Computed values

CaAl2Si2 in P-3m1 by PBEsol → formation energy -0.31 eV/atom
PbSb2O6-type CaSb2O6, (11-20) surface plane, 7.9 Å film by PBEsol → surface energy 1.41 J/m2
MoB2, (11-20) film, about 11 Å thick by rev-vdW-DF2 → density of states within about 0.2 eV of the Fermi level 0.508 states/eV per atom
RuNiAl2 in P4/mmm, V_{Al}×, 32-atom cell, from the pure elements by PBEsol → formation energy 3.86 eV
TiAl3O6 in R3 by RPBE (remark: doubtful: it includes the strain energy of another functional's geometry) → formation energy -2.62 eV/atom
ordered Sc0.5Ga0.5N in Fd-3m, (001) surface plane, 6.5 Å film by PBEsol → electron affinity 2.85 eV
Cd5HgS2Se4 in P3m1, V_{S}× (next to 4 Cd), 36-atom cell, from the pure elements by MACE-MPA-0 (machine-learned potential) → formation energy 2.52 eV
GaAs, (110)-oriented slab, about 10 Å thick, with Sb for the outermost As by PBE → ionization potential 4.45 eV
alpha-Si3N4 by vdW-DF-cx (remark: doubtful: it includes the strain energy of another functional's geometry) → formation energy -1.31 eV/atom [observed: formation enthalpy = -828.7 kJ/mol (powder, 298.15 K, fluorine combustion calorimetry)]
HgTe in F-43m, Al_{Hg}, 1 in 16 by r2SCAN+D4+SOC (remark: doubtful: it includes the strain energy of another functional's geometry) → substitution energy -0.22 eV
Mg2Zn3CdSSe5 in P3m1 by HSE06 (remark: doubtful: it includes the strain energy of another functional's geometry) → energy of mixing from Mg2Zn4SSe5 and Mg2Cd4SSe5 in the P3m1 structure 13.32 meV/atom
CdZnSSe in P3m1, (11-20) surface, 4.0 Å film by PET-OMat-S (machine-learned potential) → surface energy 0.16 J/m2
rock-salt LiCl in Fm-3m, (001) surface, 12.7 Å film by PBE+D3(BJ) → electron affinity 0.46 eV
NaPb in P4/mmm by PBE (remark: doubtful: it includes the strain energy of another functional's geometry) → formation energy -0.13 eV/atom [observed: NaPb (I41/acd): formation enthalpy = -45.9 kJ/mol (298 K)]
m-Li2ZrO3, (010) surface plane, 9.1 Å film by BLYP → ionization potential 5.12 eV
Cd4S3O in Pm-3m by RPBE → formation energy -0.45 eV/atom
half-Heusler ZrCoSb, (110) surface plane, 8.6 Å film by r2SCAN → computed smallest direct gap 0.291 eV
Cd7S5Se2 in R3m by PBEsol → computed widest gap near the Fermi level 0.423 eV, computed gap between filled and empty levels 0.423 eV
ordered Si0.5Sn0.375Ge0.125 in P-43m by PBE → formation energy 0.14 eV/atom
MgSc7 in P-6m2 by r2SCAN+rVV10 → volume 24.5 Å³/atom
NaLiV2O6 in C2/c by PBEsol → lattice constant a 10.02 Å, lattice constant b 10.06 Å, lattice constant c 5.774 Å, density 2.802 g/cm³, mean distance to the nearest neighbour 1.779 Å, β of the conventional cell 111.9 ° [observed: a = 10.184, b = 9.067, c = 5.832 Å (X-ray diffraction, on the paper's own axes)]
TiWAl in Fmm2, (001) surface plane, 7.0 Å film by PBEsol → mean distance to the nearest neighbour 2.646 Å, distance between the film's outermost nuclei 5.045 Å, shortest distance between two atoms 2.504 Å
ZnGeAs2 in R3m, (11-20) surface plane, 6.0 Å film by PET-MAD-S 1.6 (machine-learned potential) → surface energy 0.68 J/m2
SrZnPF in P4/nmm by AM05 → computed widest gap near the Fermi level 0.940 eV, computed gap between filled and empty levels 0.940 eV
ordered In0.5Ga0.5P in P3m1 by PET-OMat-S (machine-learned potential) → formation energy -0.29 eV/atom
Mn6ZnGaN2 in Fm-3m by PBE → density of states within about 0.4 eV of the Fermi level 0.740 states/eV per atom, spin polarisation near the Fermi level -19.70 %, largest spin moment on one atom 1.270 μB
LaAuAl3 in I4mm, Si_{Al} (4-fold site), 1 in 15 by SevenNet-0 (machine-learned potential) → substitution energy 0.09 eV
nitratine (NaNO3) in R-3c, Mg_{Na}, 1 in 8 by rSCAN (remark: doubtful: it includes the strain energy of another functional's geometry) → substitution energy -0.14 eV
TlCuZrN2 in P-4m2, Zr_{i}×, 40-atom cell by LDA → computed gap between filled and empty levels 0.000 eV
SnGeTe2Se2, isolated sheet by WC → density of states within about 0.4 eV of the Fermi level 0.466 states/eV per atom
Al2In2GaP3As2 in Pm by PBEsol → electron effective mass 0.11 m_e
TiV3O8 in Immm, (010) surface, 9.7 Å film by SevenNet-0 (machine-learned potential) → surface energy 0.53 J/m2